Al1 As1, -4.5% equibiaxial strain in (001)
functional: r2SCAN
volume: 22 Å³ per atom
expt.: unstrained Al1 As1 (F-43m): volume 22.67 Å³/atom (diffraction)

fluorite-type SiO2
functional: SevenNet-0 (machine-learned potential)
energy relative to the C2221 structure: 1222 meV/atom

MgZn2-type ScFe2, FM spin arrangement
functional: PBEsol
magnetic moment: 0.8 μB per atom
expt.: ScFe2 (P63/mmc): net moment 0.773 μB/atom (at 4 K, from magnetisation isotherms, on a powder)

Au1 Ge1 Lu1 [P63mc]
functional: AM05
remark: doubtful
density of states within about 0.2 eV of the Fermi level: 0.152 states/eV per atom